DFT results

crystal, symmetry, case, method, result, expt.
NiIr3Si2(100) surface, P2_1/m, spin-restricted, r²SCAN, specific surface energy 2.2 J/m², -
LiGe2N3, Cmc2_1, -, HSE06, average volume per atom 11 Å³/atom, -
Ti2Nb3Mo4, P-3m1, -, "r2SCAN, with independent particles", 193 nm k value of the film 2.93; film refractive index at 193 nm 0.89; thickness for OD 3 at 193 nm 38 nm, -
Cd3Hf2O7, Cmc2_1, -, Boltzmann equation in r2SCAN, "relative coherence contribution to the lattice thermal conductivity at room temperature (BTE, r2SCAN) 18.17 %; ratio of largest to smallest principal lattice thermal conductivity at room temperature from the phonon Boltzmann equation at the r²SCAN level 1.15; minimum over directions of the r2SCAN lattice thermal conductivity (LTC) at room temperature 2.54 W/m-K; r2SCAN BTE mode-averaged phonon linewidth normalized by frequency at room temperature 3.11 %; average κL at room temperature (BTE, r2SCAN) 2.79 W/m-K", -
α-GaPO4, P3121, -, r²SCAN, average volume per atom 13 Å³/atom, "volume 12.60 Å³/atom (173 K, diffraction)"
Mg2Zr, C2/m, -, r²SCAN, "phonon-limited resistivity at room temperature along the most conductive direction (r2SCAN, with any spin-orbit correction) 33.22 uOhm cm", -
Suzuki-type Li6MgBr8, Fm-3m, -, HSE06, "highest zone-centre vibrational wavenumber from HSE06, excluding the LO shift 350 1/cm; IR intensity of the strongest mode (HSE06) 4004 km/mol per formula unit; ΣI_IR/V (all modes, HSE06) 14.79 km/mol per Å³; HSE06 IR intensity ratio I_max/ΣI 81 %; HSE06 frequency of the most intense IR mode 138 1/cm", -
PbLu2Te4, P2/m, -, r2SCAN+rVV10, "r2SCAN-BTE phonon thermal conductivity at room temperature, maximised over all directions 1.90 W/m-K", -